First-principles data

Formula & Symmetry & Case & Functional & Remark & E_form [eV/atom] & experiment \\
\hline
MnCo3Pd & Imm2 & - & MACE-MPA-0 (machine-learned potential) & - & 0.09 & - \\
Mg5SnS4Te2 & P3m1 & - & WC & - & -0.97 & - \\
La2TiN2Se2 & I4/mmm, tetragonal & - & PBEsol & - & -1.86 & - \\
CoPtSi2 & P2_1, monoclinic & - & PBEsol & - & -0.53 & - \\
Pd5CuAg4 & P4/mmm, tetragonal & - & SG4 & doubtful: it includes the strain energy of another functional's geometry & -0.03 & - \\
MnRh2Cd4 & P4/mmm & - & PBEsol & - & 0.07 & - \\
BaMg6Ag2Au2 & Amm2, orthorhombic & - & r2SCAN+rVV10 & doubtful: it includes the strain energy of another functional's geometry & -0.37 & - \\
Zr5In & Cmmm, orthorhombic & - & MACE-MPA-0 (machine-learned potential) & - & -0.15 & - \\
PbMgSe2 & C2/m, monoclinic & - & r²SCAN & - & -1.00 & - \\
ScTa2Al4 & I4/mmm & - & MS-PBEl & doubtful: it includes the strain energy of another functional's geometry & -0.35 & - \\
LiAg2PS4 & I-42m & - & PBEsol & - & -0.44 & - \\
Mo2Ru & I4/mmm & - & PBEsol & - & 0.23 & - \\
Ag3CuAl4Te8 & P-4, tetragonal & - & r²SCAN & - & -0.43 & - \\
Mg2CuAlSe4 & I-42m & - & SCAN & doubtful: it includes the strain energy of another functional's geometry & -1.07 & - \\
Ti2VAu & P4/mmm & - & PET-OMat-S (machine-learned potential) & - & -0.26 & - \\
CaCdZn2O4 & P3m1, trigonal & - & PBEsol & - & -1.66 & - \\
Nb6PdPt & Pm-3, cubic & - & OFR2 & - & -0.30 & - \\
Sr3Sc4O9 & R3, rhombohedral & - & vdW-DF-C09 & doubtful: it includes the strain energy of another functional's geometry & -3.63 & - \\
Ta2CoNiSi4 & Pm, monoclinic & - & SevenNet-l3i5 (machine-learned potential) & - & -0.37 & - \\
Cu2ZnSiS3Te & Amm2, orthorhombic & ordered Cm structure with 42% unlike-atom pairs & PBEsol & - & -0.43 & - \\
IrCu5Al & R3m, rhombohedral & - & LDA & doubtful: it includes the strain energy of another functional's geometry & 0.03 & - \\
LiCu2SbS4 & I-42m, tetragonal & - & HSE06 & doubtful: it includes the strain energy of another functional's geometry & -0.52 & - \\
iridium monosilicide & P6_3/mmc, hexagonal & - & RPA@r2SCAN & - & -0.45 & IrSi (Pnma): formation enthalpy -128.8 kJ/mol (powder, high-temperature direct synthesis calorimetry) \\
LiVIrAl & F-43m, cubic & - & LDA & - & -0.62 & - \\
Mg4Ta2O9 & P3, trigonal & - & SevenNet-l3i5 (machine-learned potential) & - & -2.57 & - \\
W2PtAl3 & R-3m & - & MACE-MPA-0 (machine-learned potential) & - & -0.25 & - \\
Hf2Co2Zn & P4/mbm, tetragonal & - & r²SCAN & - & -0.24 & - \\
Hf3Pt & Pm-3n & - & TM & - & -0.50 & - \\
potassium ferrate(V) & I4/mmm, tetragonal & - & SCAN+rVV10 & - & -1.50 & - \\
Pd2PtCd2Se8 & C2/m, monoclinic & - & vdW-DF & doubtful: it includes the strain energy of another functional's geometry & -0.21 & - \\
MoW2S4Se2 & P-3m1, trigonal & - & rev-vdW-DF2 & - & -0.58 & - \\
BePbHgSe3 & Cm, monoclinic & - & PBEsol & - & -0.36 & - \\